TlKTeCl6 (space group P42/mmc, no. 131), P = 1.5 GPa by PET-OMat-S (machine-learned potential) → volume 28.3 A^3/atom
B1 CdO by r2SCAN → volume 13.0 A^3/atom [experimental value: volume = 12.94 Å³/atom (diffraction)]
Al2GaScO6 (space group R3, no. 146) by SevenNet-0 (machine-learned potential) → volume 9.8 A^3/atom
NbSi7C8 (space group P3m1) by PET-OMat-S (machine-learned potential) → volume 11.0 A^3/atom
Cr2TiSi6 (space group C222, no. 21) by PBE → volume 12.7 A^3/atom
GeBi2S2Te2 (space group Imm2, no. 44), P = 6 GPa by PBE → volume 27.0 A^3/atom
4H-SiC by PET-MAD-S 1.6+D3(BJ) (machine-learned potential) → volume 10.2 A^3/atom [experimental value: SiC (R3m): volume = 10.33 Å³/atom (diffraction)]
Ge7Sn (space group P3m1), +3% biaxial strain in the (0001) plane by GFN1-xTB (tight binding) → volume 26.2 A^3/atom
delta′-Ti2N (space group I41/amd, no. 141) by PBEsol → volume 12.3 A^3/atom [experimental value: volume = 12.58 Å³/atom (diffraction)]
VFeN2Cl2 (space group P-6m2, no. 187) by rev-vdW-DF2 → volume 15.3 A^3/atom
TaCrN2 (space group P3m1) by MACE-MPA-0 (machine-learned potential) → volume 11.0 A^3/atom
Pt5Ca (space group P6/mmm, no. 191) by PBEsol → volume 17.9 A^3/atom